Calculated properties

Q: What does mBJ give for Hf2GeSiO8 (space group P-4m2, no. 115) (+1.5% biaxial strain parallel to (001))?
A: The me* is 0.70 m_e.

Q: What does PBEsol give for MgAl (space group C2/m, no. 12) (remark: doubtful)?
A: The Fermi velocity averaged over the Fermi surface is 10.31 10⁵ m/s.

Task: estimate the LDA (VWN) result for AuPd3 (space group Cmmm, no. 65) (under 4.5 GPa pressure).
Answer: electronic DOS in a window of about ±0.2 eV centered on the Fermi energy 1.500 states/eV per atom and Fermi velocity averaged over the Fermi surface 2.750 10⁵ m/s

Task: estimate the LDA result for Pd3Co2In2 (space group C2/m, no. 12).
Answer: net magnetic moment μ 0.43 μ_B/atom

Q: What does rSCAN give for YRu4Si6 (space group I-42m, no. 121) (uniaxial ε_[110] = -4.5%, ε⊥ = 0)?
A: The electronic DOS in a window of about ±0.4 eV centered on the Fermi energy is 0.320 states/eV per atom.

Measurements on Ni2AuSn4 (R-3m) at ambient pressure find a = 4.226 Å (diffraction).
Q: What does r2SCAN give for Ni2AuSn4 (space group R-3m, no. 166) (under 2.5 GPa pressure)?
A: The unit-cell edge length a is 4.206 Å, the c-axis length is 26.42 Å, the mass density is 9.710 g/cm3, the average nearest-neighbor distance is 2.620 Å and the average distance from the Ni site to its 8 nearest neighbors is 2.639 Å.

Task: estimate the TM result for LaIrSn2 (space group Cmcm, no. 63).
Answer: electronic DOS in a window of about ±0.2 eV centered on the Fermi energy 0.471 states/eV per atom

Task: estimate the r2SCAN result for Hg2Be3S4Se (space group I-4m2, no. 119).
Answer: single-crystal elastic constant C13 61.59 GPa, single-crystal elastic constant C33 124.3 GPa, single-crystal elastic constant C44 40.68 GPa, Hill-averaged Poisson ratio 0.302, polycrystalline P-wave velocity 4.723 km s⁻¹ and transverse acoustic velocity vT in polycrystalline form 2.513 km s⁻¹

Q: What does r2SCAN+rVV10 give for CO2 (space group Pa-3)?
A: The me* is 0.69 m_e.

Task: estimate the r2SCAN+rVV10 result for CaLaPd2Si4 (space group Amm2, no. 38).
Answer: atomic volume 19.0 Å³ per atom

Q: What does LDA give for MgHg3S2Se2 (space group R3m, no. 160) (-2% biaxial strain parallel to (0001))?
A: The atomic volume is 25.0 Å³ per atom.

Task: estimate the LAK result for Bi2SbS2 (space group C2/m, no. 12).
Answer: atomic volume 31.5 Å³ per atom

Q: What does r2SCAN give for In4Hf2SiO12 (space group P1)?
A: The atomic volume is 11.7 Å³ per atom.

Task: estimate the r2SCAN result for EuNiGa6 (space group P4/mmm, no. 123).
Answer: calculated band gap 0.00 eV

When TiAu (orthorhombic Pmma) at ambient pressure is measured, the ordered moment is 0.15 μB (for Ti, neutron diffraction).
Task: estimate the OFR2 result for B19 TiAu (space group Pmma, no. 51) (under 10 GPa pressure).
Answer: electronic DOS in a window of about ±0.2 eV centered on the Fermi energy 0.625 states/eV per atom, Fermi velocity averaged over the Fermi surface 3.845 10⁵ m/s, degree of spin polarisation around EF 39.00 % and highest spin magnetic moment among all atomic sites 0.775 Bohr magnetons

Task: estimate the TM result for AgCu4In3 (space group P3m1, no. 156).
Answer: electronic DOS in a window of about ±0.2 eV centered on the Fermi energy 0.341 states/eV per atom

Q: What does rVV10 give for Zr3Ta5N8 (space group Amm2, no. 38) (remark: doubtful: it includes the strain energy of another functional's geometry)?
A: The formation enthalpy is -1.29 eV/atom.

Q: What does r2SCAN give for VPd2Au (space group Cmcm, no. 63) (remark: not the ground state)?
A: The net magnetic moment μ is 0.47 μ_B/atom.

Task: estimate the rVV10 result for VWS2Se2 (space group P-3m1).
Answer: electronic DOS in a window of about ±0.4 eV centered on the Fermi energy 0.270 states/eV per atom, degree of spin polarisation around EF -33.65 %, polycrystalline shear modulus in the Voigt-Reuss-Hill approximation 30.48 GPa, Young's modulus E in the Hill approximation 76.55 GPa, single-crystal elastic constant C11 175.2 GPa and single-crystal elastic constant C12 46.87 GPa

Q: What does PBEsol give for SrCaZr2O6 (space group P4/mmm, no. 123)?
A: The formation enthalpy is -3.30 eV/atom.

Q: What does PBEsol give for Zr2Ti2Hg (space group Cmmm, no. 65) (remark: without LO-TO splitting)?
A: The ω_max(Γ) is 234 1/cm.

Q: What does rev-vdW-DF2 give for PdNS2F6 (space group Cmmm)?
A: The electronic DOS in a window of about ±0.2 eV centered on the Fermi energy is 0.356 states/eV per atom.

Q: What does r2SCAN give for NbRuGe (space group P-6m2)?
A: The unit-cell edge length a is 4.271 Å, the c-axis length is 2.914 Å, the mass density is 9.614 g/cm3 and the average nearest-neighbor distance is 2.599 Å.

When Pt (Fm-3m) is measured, the shear modulus is 61 GPa (fcc), the Young's modulus is 165 GPa (fcc, 298 K, annealed), the C11 is 347 GPa (fcc) and the C12 is 250.7 GPa (fcc, 298 K).
Task: estimate the r2SCAN result for platinum (space group Fm-3m, no. 225).
Answer: electronic DOS in a window of about ±0.2 eV centered on the Fermi energy 1.759 states/eV per atom, Fermi velocity averaged over the Fermi surface 4.299 10⁵ m/s, polycrystalline shear modulus in the Voigt-Reuss-Hill approximation 54.69 GPa, Young's modulus E in the Hill approximation 153.8 GPa, single-crystal elastic constant C11 333.4 GPa and single-crystal elastic constant C12 244.4 GPa